DFT results

Compound  Symmetry  Case  Functional  Remark  Result  experiment
CaMg4SnBi2  P63/mmc  (20-21) surface  r2SCAN meta-GGA  perhaps lowered by a distortion  surface energy 0.54 J/m²  -
Be3TeS2(110) slab  Cmc21, no. 36  -  r2SCAN+rVV10  -  ionization potential 6.34 eV  -
HgAl2GeAs4  I-42m  temperature: 600, bands: hse06, carriers: electrons, doping: 19  phonons at Γ and the response to a field (r2SCAN)  -  static permittivity, as AMSET was given it 14.7; polar phonon's effective energy 24 meV  -
Sr4Dy4AgCu2AuTe6Se6  Pm, no. 6  -  r2SCAN+rVV10  -  formation energy -1.62 eV per atom  -
CaAl2O4  P21  -  r2SCAN meta-GGA  -  volume 12.8 Å³ per atom  CaAl2O4 (P21/c): volume = 12.73 Å³/atom (diffraction)
ordered Hf0.5Zr0.5N(10-10) slab  P63/mmc, no. 194  -  r2SCAN meta-GGA  -  work function 3.12 eV  -
NaScTi7O16(001) slab  Pmm2, no. 25  -  r2SCAN meta-GGA  -  surface energy 0.13 J/m²  -
Sc2SiS(001) slab  I41/amd, no. 141  -  r2SCAN meta-GGA  -  surface energy 0.83 J/m²  -
Ti7Ta  P-6m2, no. 187  -  r2SCAN meta-GGA  -  formation energy 0.06 eV per atom  -
YTaB4(0001) slab  P6/mmm, no. 191  -  r2SCAN meta-GGA  -  work function 3.45 eV  -
Tl4PbBi3  P3m1, no. 156  -  r2SCAN meta-GGA  -  density 10.45 g/cm³; energy above competing phases 13 meV/atom; cohesive energy 2.26 eV/atom; states at Fermi level 0.41 per eV per atom  -
Th2FeB10  Pbam, no. 55  -  r2SCAN meta-GGA  -  density 7.90 g/cm³; energy above competing phases -57 meV/atom; cohesive energy 6.63 eV/atom; states at Fermi level 0.22 per eV per atom  -
Al2SnO5  Cm, no. 8  -  r2SCAN meta-GGA  -  volume 12.1 Å³ per atom  -
CsTa(BO3)2(0001) slab  R-3m, no. 166  -  r2SCAN meta-GGA  -  surface energy 0.30 J/m²  -
SiP  P42/m  -  r2SCAN meta-GGA  -  volume 21.1 Å³ per atom  SiP (Cmc21): volume = 20.64 Å³/atom (293 K, diffraction)
LiTiIrSi  F-43m, no. 216  temperature: 900, bands: hse06, carriers: holes, doping: 19  phonons at Γ and the response to a field (r2SCAN)  -  static permittivity, as AMSET was given it 28.5; polar phonon's effective energy 38 meV  -
Na7YSeS  P3m1, no. 156  -  r2SCAN meta-GGA  -  volume 34.1 Å³ per atom  -
Y2MnO5(110) slab  C2/m, no. 12  -  r2SCAN meta-GGA  -  surface energy 1.40 J/m²  -
V3Co2SiO  Fd-3m  -  r2SCAN meta-GGA  -  formation energy -0.94 eV per atom  -
Nd7ThB48  P4/mmm  -  r2SCAN meta-GGA  -  least plasma energy over polarisations 4.28 eV; ratio of the second-greatest to the greatest of the three principal plasma energies 1; share of sunlight that a flat surface absorbs 42 %; transmittance of daylight through a film 200 nm thick 6 %; plasmonic quality −ε1/ε2 at 555 nm 0.00; reflectance at 555 nm 12 %  -
CaPd  Cmcm, no. 63  -  GGA-PBEsol  -  formation energy -0.62 eV per atom  -
LiPt2Al4  R-3m, no. 166  -  GGA-PBEsol  -  volume 15.2 Å³ per atom  -
NaGaSn2  Pna21, no. 33  -  r2SCAN meta-GGA  -  formation energy -0.16 eV per atom  -
B3 BeSe  -  -  r2SCAN meta-GGA  -  calculated least direct gap 5.02 eV  smallest direct gap = 5.5 eV (zincblende, direct gap at zone centre)